Simulation summary

RuAl2 [Cmcm, No. 63] by HSE06 hybrid DFT → calculated electronic band gap 0.00 eV [experiment: RuAl2 (Fddd): band gap 0.3 eV (polycrystal, 95% dense, Arrhenius fit of resistivity above 500 K)]
Zr3Cu4SiGe [P-6] by HSE06 hybrid DFT → calculated electronic band gap 0.00 eV
ZnSiO3 [R32] by GW (G₀W₀@PBE) → calculated electronic band gap 5.51 eV
Cd3Sn2SeTe4 [Imm2], on the lattice of Pb3Sn2SeTe4 by HSE06 hybrid DFT → calculated electronic band gap 0.00 eV
La5ScAs6 [C2/m, No. 12], at the lattice parameters of La5ScSb6 by HSE06 hybrid DFT → calculated electronic band gap 0.34 eV
rock-salt KBr, +3% [111] uniaxial strain, lateral dimensions fixed by PBEsol+D3(BJ) → calculated electronic band gap 4.23 eV [experiment: unstrained KBr (Fm-3m): band gap 7.4 eV]
zinc-blende MoN by HSE06 hybrid DFT → calculated electronic band gap 0.00 eV [experiment: MoN (hexagonal, ordered, P63mc): band gap 0 eV (a metal, no gap)]
BaSrCo4O8 [P-31m], on the lattice of BaSrFe4O8 by HSE06 hybrid DFT → calculated electronic band gap 2.02 eV
LiY2RuO6 [C2/m, No. 12], under 5 GPa pressure by DFT (PBEsol) → calculated electronic band gap 0.00 eV
Ta2Se [P4/nmm, No. 129] by rVV10 → calculated electronic band gap 0.00 eV [experiment: band gap 0 eV (a metal, no gap)]
Rb2NaSbO4 [I-4] by r2SCAN meta-GGA → calculated electronic band gap 3.44 eV
Nb6IrCo [I4/mmm, No. 139] by DFT (PBEsol) → calculated electronic band gap 0.00 eV
CH7N7O4 [Pc, No. 7] by r2SCAN0 → calculated electronic band gap 4.69 eV
BaTl2MoWO8 [R3m, No. 160] by GAM → calculated electronic band gap 3.90 eV
Sn2GePb [P-6m2], +1.6% biaxial strain in the (10-10) plane, other dimensions held by HSE06 hybrid DFT → calculated electronic band gap 0.00 eV
Sc5Bi4Te [I4/mmm, No. 139] by BEEF-vdW → calculated electronic band gap 0.00 eV
C13H6Cl2N3O2 [P21/c, No. 14] by HSE06+D3 → calculated electronic band gap 1.18 eV
In2Al5P3Bi4 [R3m, No. 160], at the lattice parameters of In2Al5P3Sb4 by DFT (PBEsol) → calculated electronic band gap 0.00 eV
TaWNb2Si4As4 [I4mm, No. 107] by DFT (PBEsol) → calculated electronic band gap 0.00 eV
rock-salt YN [Fm-3m, No. 225], +1.5% [001] uniaxial strain by GW (G₀W₀@HSE06) → calculated electronic band gap 1.13 eV [experiment: unstrained YN (Fm-3m): band gap 1.5 eV]
RbIBr2 [R-3m] by PBE0-1/3+SOC → calculated electronic band gap 4.14 eV
LaZnAl2Ga [I4mm, No. 107], at the lattice parameters of LaZnAl2Si by vdW-DF-C09 → calculated electronic band gap 0.00 eV
GeCN2 [P63/mmc, No. 194] by DFT (PBEsol) (remark: doubtful: the gap is so narrow that the bands may be crossed or inverted) → calculated electronic band gap 0.14 eV
ZnInPTe [R3m, No. 160], at the lattice parameters of ZnInPSe by AM05 → calculated electronic band gap 0.97 eV